compound & space group & system & functional & volume [Å³/atom] & observed \\
\hline
Au2ZnSnS4 & I-42m & - & GGA-PBE & 23.8 & - \\
Al$_{3}$PAs$_{2}$ & P3m1 & - & GFN1-xTB (tight binding) & 21.5 & - \\
bcc Ag & - & - & GFN1-xTB (tight binding) & 19.1 & Ag (Fm-3m): volume 16.87 Å³/atom (diffraction) \\
GaSc$_{3}$O$_{6}$ & R3 & (0001) in-plane biaxial strain of -2% & PET-OMAD-S (machine-learned potential) & 10.8 & - \\